First-principles data

hexagonal distrontium iridium tetroxide (P-62m, No. 189) / a learned potential, on slabs that it relaxed and DFT didn't / area-weighted surface energy of the Wulff shape (MLIP-relaxed slabs, no DFT relaxation): 1.22 J/m^2 / Wulff area fraction of the main facet family from slabs relaxed with a machine-learning potential but not with DFT: 46 % / equilibrium crystal shape (ECS) flatness (slabs relaxed by ML potential, not DFT): 1.09 / equilibrium crystal shape (ECS) elongation from MLFF-relaxed slabs without DFT relaxation: 1 / equilibrium morphology sphericity (slabs optimised by ML potential, not by DFT): 0.94
AcRhSi3 (C2/m), (31-6) surface / DFT (r2SCAN) / surface energy σ: 1.14 J/m^2
Zr21Si6C6N22 (R-3m), (0001) surface / DFT (r2SCAN) / work function Φ: 5.56 eV
Zr2Nb2C3As (P63/mmc) / DFT-PBEsol / magnetization M: 0.00 μB/atom
trigonal magnesium fluoride (P-31m, No. 162) / HSEsol / calculated direct band gap: 9.43 eV / mass per unit volume: 3.28 g cm⁻³ / energy relative to competing phases: 41 meV/atom [expt.: MgF2 (P42/mnm): band gap = 12.4 eV (reflectance), density = 3.18 g/cm³ (Irtran 1)]
orthorhombic silver difluoride (Cmc2_1, No. 36) / DFT (r2SCAN) / average volume per atom: 15.2 Å3/atom [expt.: AgF2 (Pbca): volume = 13.80 Å³/atom (diffraction)]
trigonal PbMgIn4Te4I4 (P3m1, No. 156), interstitial hydrogen / r2SCAN+rVV10, against HSE06's band edges / donor ionization energy: 0.91 eV / acceptor energy level EA measured from the top of the valence band: 0.60 eV / deepest defect level measured from the nearest band edge: 0.60 eV / formation energy of interstitial H⁺ with the Fermi level at the valence band maximum: 1.08 eV
vulcanite copper(II) telluride / r2SCAN+rVV10 / mass per unit volume: 6.99 g cm⁻³ / energy relative to competing phases: -1 meV/atom / cohesive energy per atom: 3.39 eV/atom / Fermi-level density of states: 0.35 per eV per atom [expt.: density = 7.09 g/cm³ (orthorhombic, 298 K), cohesive energy = 578 kJ/mol (heats of formation)]
orthorhombic SrPtO3 (Pbca, No. 61) / hybrid DFT (HSE06) / calculated energy band gap: 3.65 eV
CsNaO (R-3m) / hybrid DFT (HSE06) / calculated energy band gap: 2.64 eV
trigonal Ba4Pt2HfTiO12 (P-3m1, No. 164) / hybrid DFT (HSE06) / calculated energy band gap: 3.62 eV
(0001)-oriented hexagonal lithium borocarbide surface (P6_3/mmc, No. 194) / DFT (r2SCAN) / surface energy σ: 1.25 J/m^2
orthorhombic HfTaGaB3 (Cmcm, No. 63) / DFT (r2SCAN) / mass per unit volume: 11.40 g cm⁻³ / energy relative to competing phases: 97 meV/atom / cohesive energy per atom: 6.69 eV/atom / Fermi-level density of states: 0.20 per eV per atom
β-magnesium dichloride (P-3m1, No. 164) / r2SCAN+rVV10 / mass per unit volume: 2.40 g cm⁻³ / energy relative to competing phases: -1444 meV/atom / cohesive energy per atom: 3.69 eV/atom [expt.: MgCl2 (R-3m): density = 2.3 g/cm³ (298 K), cohesive energy = 246.88 kcal/mol, or 3.5686 eV per atom (single crystal, atomization enthalpy at 298.15 K)]
monoclinic AgVF6 (C2/m, No. 12) / r2SCANh / average volume per atom: 14.5 Å3/atom
A-site-ordered perovskite YCu3V4O12, neutral oxygen vacancy defect, O-rich / DFT (r2SCAN) / defect formation energy: 3.88 eV
monoclinic Cu2HfSi2S6 (C2, No. 5) / DFT (r2SCAN) / average volume per atom: 19.7 Å3/atom
tetragonal Ni2TiSn (P4/mmm, No. 123) / DFT (r2SCAN) / modulus of rigidity (G): 44 GPa / modulus of elasticity: 120 GPa
Ta3WSe8 (Cm), compare: mixture / DFT (LDA) / V0 (LDA): 20.28 Å3/atom / E_f (LDA): -0.781 eV/atom / largest atomic magnetic moment in the local density approximation: 0.00 μB
(30-31)-oriented hexagonal ReIr3 surface (P6_3/mmc, No. 194) / DFT (r2SCAN) / work function Φ: 5.34 eV
KZnP (P63/mmc), (11-24) surface / DFT (r2SCAN) / surface energy σ: 0.52 J/m^2
triclinic B7AsO12 (P-1, No. 2) / DFT (r2SCAN) / compression modulus: 29 GPa
orthorhombic Pt3CuAg5 (Cmcm, No. 63) / r2SCAN+rVV10 / average volume per atom: 15.7 Å3/atom
(100)-oriented monoclinic Sr4Sn2RuO10 surface (P2_1/c, No. 14) / DFT (r2SCAN) (remark: on (100), with the saddle 1.01 eV below the gas) / r2SCAN E_act for surface dissociation of H2O (gas-phase initial state): 0.00 eV
tetragonal CuScTiSe2S2 (P4_122, No. 91) / DFT (r2SCAN) / mass per unit volume: 4.42 g cm⁻³ / energy relative to competing phases: 3 meV/atom / cohesive energy per atom: 4.78 eV/atom
Tl4Ag3AuTi2Te8 (P222) / r2SCAN+rVV10 / modulus of rigidity (G): 6 GPa / modulus of elasticity: 16 GPa
orthorhombic BaAc2GeSe2 (Pmmn, No. 59) / r2SCAN+rVV10 / compression modulus: 51 GPa
monoclinic K2Hf4Ta2N9 (C2/m, No. 12) / r2SCAN+rVV10 / mass per unit volume: 8.83 g cm⁻³ / cohesive energy per atom: 6.74 eV/atom / Fermi-level density of states: 0.262 per eV per atom
(0001)-oriented ilmenite-type LN surface / DFT (r2SCAN) / ionization energy: 7.01 eV
monoclinic indium monotelluride (C2/m, No. 12) / r2SCAN+rVV10 / average volume per atom: 35.5 Å3/atom [expt.: InTe (Fm-3m): volume = 29.22 Å³/atom (diffraction)]
orthorhombic HgAl2GeAs4 (Pmn2_1, No. 31) / r2SCAN+rVV10 / ΔHf: -0.28 eV/atom
cubic IrPtSi (F-43m, No. 216) / DFT (r2SCAN) / modulus of rigidity (G): 101 GPa / modulus of elasticity: 267 GPa